DFT results

Q: What does r²SCAN+U give for copper monoxide in P42/m, #84?
A: The V/N is 10.0 Å3/atom.
Experimentally, CuO (C2/c) has a volume of 10.13 Å³/atom (diffraction).

Task: estimate the r²SCAN+rVV10 result for Sn3Pb7Au3Pt7Th7Lu3 in R3m, #160.
Answer: V/N 25.8 Å3/atom

Q: What does GGA-PBEsol give for Li2MgNi2 in R-3m?
A: The V/N is 12.7 Å3/atom.

Task: estimate the r²SCAN result for AlLa4N3 in P4/nmm, #129.
Answer: V/N 21.2 Å3/atom

Task: estimate the r²SCAN result for NiCo7Ge16 in Fm-3m, #225.
Answer: V/N 14.7 Å3/atom

Q: What does r²SCAN+rVV10 give for BiAu2ThLa4 in I4/mcm, #140?
A: The V/N is 30.6 Å3/atom.

Task: estimate the r²SCAN+rVV10 result for TaMoS in P4/nmm.
Answer: V/N 16.5 Å3/atom

Task: estimate the r²SCAN result for MoNb2Ge2 in P4/mbm, #127.
Answer: V/N 16.2 Å3/atom

Task: estimate the GGA-PBEsol result for Ga3InHf10C6Sb in P3m1, #156.
Answer: V/N 15.9 Å3/atom

Task: estimate the PBE0 result for PtMg5Ca18O24 in P1, #1.
Answer: V/N 13.0 Å3/atom

Q: What does r²SCAN+D4 give for LiB24N24 in P-31m, #162?
A: The V/N is 8.7 Å3/atom.

Q: What does r²SCAN give for Ni9Si in Cmmm, #65?
A: The V/N is 10.5 Å3/atom.

Task: estimate the r²SCAN result for TaIrCa2O6 in P21/c, #14.
Answer: V/N 11.8 Å3/atom

Task: estimate the r²SCAN result for scandium(III) fluoride in Pnma, #62.
Answer: V/N 10.6 Å3/atom
Experimentally, ScF3 (Pm-3m) has a volume of 16.15 Å³/atom (300 K, diffraction).

Task: estimate the r²SCAN result for NaMg6AlGe3O13(OH)F in P-1.
Answer: V/N 11.0 Å3/atom

Q: What does r²SCAN+U+rVV10 give for TlNi2GeO7As in P-3, #147?
A: The V/N is 12.8 Å3/atom.

Task: estimate the r²SCAN result for RhBa2HO2 in Immm, #71.
Answer: V/N 16.8 Å3/atom

Q: What does r²SCAN give for Sn2PtSr3O9 in P21/c, #14?
A: The V/N is 13.0 Å3/atom.

Q: What does r²SCAN+U give for Rb5AgPu6Cl36 in R3?
A: The V/N is 33.8 Å3/atom.

Task: estimate the optB86b-vdW result for Sn32GeS7F48 in R3, #146.
Answer: V/N 19.0 Å3/atom

Q: What does r²SCAN give for MoPb12KS14 in R-3, #148?
A: The V/N is 26.4 Å3/atom.

Q: What does r²SCAN give for GeAs2 in Pnnm?
A: The V/N is 21.4 Å3/atom.

Q: What does HSE give for La7Ti8Sb8O48B in P3, #143?
A: The V/N is 13.6 Å3/atom.

Q: What does r²SCAN+rVV10 give for BiCsTe2 in R-3m, #166?
A: The V/N is 40.4 Å3/atom.